1. MnCoPd3Pt3 in P-4m2: SevenNet-l3i5 (machine-learned potential) shear modulus (Hill average) 75.39 GPa, Young's modulus (Hill average) 200.0 GPa, elastic constant C11 259.9 GPa, elastic constant C12 165.4 GPa, elastic constant C13 157.8 GPa, elastic constant C33 247.3 GPa
2. VSiC2 in P63mc: PET-OMat-S (machine-learned potential) formation energy 0.07 eV per atom
3. gallium mononitride, on the lattice of AlN: GW (G0W0 from LDA) calculated smallest direct gap 3.928 eV [experiment: unstrained GaN (hexagonal, P63mc): band gap 3.4 eV]
4. rhombohedral NbYCS in R3m: PET-OMat-S (machine-learned potential) bulk modulus 139 GPa
5. CoBiTe in P2/m: LDA density of states within about 0.2 eV of the Fermi level 0.559 states/eV per atom
6. δ-tungsten mononitride, at 8 GPa: PBE volume 10.1 Å³ per atom [experiment: WN (P-6m2) at ambient pressure: volume 10.23 Å³/atom (diffraction)]
7. tetragonal ordered PbS0.2Se0.2Te0.6 in I4mm: LDA calculated smallest direct gap 0.464 eV
8. orthorhombic CoTiSi in Pnma: PBEsol lattice constant a 6.056 Å, lattice constant b 3.675 Å, lattice constant c 6.812 Å, density 5.910 g/cm³, mean distance to the nearest neighbour 2.369 Å, shortest distance from Co to its first shell of neighbours 2.260 Å [experiment: a = 6.1 Å (powder, Guinier X-ray diffraction, on the paper's own axes)]
9. orthorhombic CuCdO2 in Pmc2_1: PBEsol (remark: doubtful) density of states within about 0.2 eV of the Fermi level 0.205 states/eV per atom, spin polarisation near the Fermi level -2.04 %
10. monoclinic ordered Si0.5Ge0.5 in C2/m, +0.75% biaxial strain in the (100) plane: PBE (remark: doubtful) mean electron effective mass 0.29 electron masses
11. B2 CoAl in Pm-3m: PBE volume 11.7 Å³ per atom
12. orthorhombic CoPdMn2 in Pmmm: LDA (remark: not the ground state) volume 11.6 Å³ per atom
13. tetragonal barium iron tantalate in P4/mmm, at 12 GPa: PBE density of states within about 0.2 eV of the Fermi level 0.259 states/eV per atom, spin polarisation near the Fermi level -36.47 %, largest spin moment on one atom 3.297 μB
14. Au3Cu5Sn8 in Pm, +2% uniaxial strain along [001]: PBEsol longest distance from Au to its first shell of neighbours 2.901 Å, mean transverse strain -0.514 %
15. rhombohedral AgSbSSe in R3m, on the lattice of AgAuSSe: PBE calculated band gap 0.00 eV
16. orthorhombic CsGe in Cmcm: PBE (remark: doubtful) mean Fermi velocity 2.615 10⁵ m/s
17. Ga2AlBN4 in P3m1: LDA mean electron effective mass 0.33 electron masses
18. elpasolite cesium sodium indium chloride: PBE volume 31.0 Å³ per atom
19. murashkoite (iron(III) phosphide), +3% biaxial strain in the (010) plane: PBEsol longest distance from P to its first shell of neighbours 2.625 Å, strain normal to the (010) plane -2.608 %
20. indium monophosphide, +1% uniaxial strain along [111]: GW (G0W0 from PBE) calculated smallest direct gap 1.216 eV [experiment: unstrained InP (sphalerite, F-43m): band gap 1.35 eV (at Γ)]
21. K2WO4 in Fd-3m: PET-OMat-S (machine-learned potential) bulk modulus 37 GPa
22. Ti2CSn MAX phase in P63/mmc: WC density of states within about 0.2 eV of the Fermi level 0.448 states/eV per atom
23. rhombohedral SiC3 in R3m, +1.5% biaxial strain in the (0001) plane, other dimensions held: PBE0@PBE calculated band gap 3.18 eV
24. tetragonal NbVO4 in I-4m2: PBE (remark: doubtful: it includes the strain energy of another functional's geometry) energy relative to the Pc structure 25.69 meV/atom
25. cubic InKRb2F6, +3.6% biaxial strain in the (001) plane, other dimensions held: r2SCAN mean distance to the nearest neighbour 2.372 Å, shortest distance from In to its first shell of neighbours 2.072 Å, longest distance from In to its first shell of neighbours 2.105 Å
26. orthorhombic Ga4NP2As in Amm2, at 8 GPa: revTPSS density of states within about 0.2 eV of the Fermi level 0.085 states/eV per atom
27. Zr4AlGe in P-6m2, on the lattice of Zr4AlPb: PBE density of states within about 0.2 eV of the Fermi level 0.842 states/eV per atom
28. trigonal Zr3LaSrLiO9 in P3m1: SevenNet-0 (machine-learned potential) formation energy -3.13 eV per atom
29. beta-trisilicon tetranitride, at 5 GPa: PBEsol calculated smallest direct gap 4.446 eV [experiment: Si3N4 (c (cubic), Fd-3m) at ambient pressure: band gap 4.8 eV]
30. ordered Hf0.5Ti0.5SeTe, nanosheet: r2SCAN (remark: doubtful) work function 5.06 eV
31. hexagonal magnesium monosulfide in P6_3mc: r2SCAN volume 22.7 Å³ per atom [experiment: MgS (Fm-3m): volume 17.61 Å³/atom (diffraction)]
32. Sb2SeTe2, nanosheet: PET-OMat-S (machine-learned potential) formation energy -0.16 eV per atom